Computed values

[WC] Ge1 S4 Sb2 in I-4m2, No. 119, under 4 GPa pressure: calculated band gap = 0.0 eV
[DFT (LDA)] MnS (manganese sulfide) in R-3m, No. 166, under biaxial strain of -2.4% in the (0001) plane: magnetic moment = 0.0 μB per atom
[DFT-r2SCAN] AgCuAl intermetallic in C2/m, No. 12, under biaxial strain of +3% in the (001) plane: longest distance from Al to its first shell of neighbours = 3.101 Å, strain normal to the (001) plane = -5.657 %
[vdW-DF-C09] BaFeCO2 in P4/mmm: formation energy = -1.1 eV per atom
[DFT-PBE] MgCd2S3 in P63mc, +2% biaxial strain in the (10-10) plane, other dimensions held: hole mass (harmonic mean over directions) = 0.460 m_e, energy relative to the unstrained cell = 6.520 meV/atom, mean in-plane stress, positive in tension = 2.236 GPa
[DFT-PBEsol] Fe3Ge2 (iron germanide) in P-6m2, No. 187: magnetic moment = 1.1 μB per atom; vs measured: Fe1.5Ge (alloy, Ni2In type, P63/mmc): saturation moment per atom 0.84 μB
[DFT-PBE] cubic perovskite PbTiO3: shear modulus (Hill average) = 91.02 GPa, Young's modulus (Hill average) = 232.2 GPa, elastic constant C12 = 117.4 GPa, elastic constant C44 = 97.15 GPa, transverse speed of sound in a polycrystal = 3.362 km/s; vs measured: C44 62 GPa (cubic paraelectric, 783 K); PbTiO3 (P4mm): Young's modulus 81 GPa (298 K)
[DFT-PBEsol] Al4 As1 P3 in Amm2, No. 38, ε_[010] = +2.4%, uniaxial (remark: without LO-TO splitting): highest zone-center phonon = 423 cm⁻¹
[DFT-HSE06] LaScO3 in R-3c, on the lattice of LaAlO3: calculated band gap = 6.2 eV; vs measured: unstrained LaScO3 (Pnma): band gap 6.0 eV (onset of optical conductivity)
[DFT-PBEsol] W3Ru3P2 (tungsten ruthenium phosphide) in Pm, No. 6: calculated band gap = 0.0 eV
[DFT-PBE] VCo2Au intermetallic in P6_3mc, No. 186: magnetic moment = 1.0 μB per atom
[DFT-PBE] Hf3Zr3N4O6 in Cm: volume = 14 Å³ per atom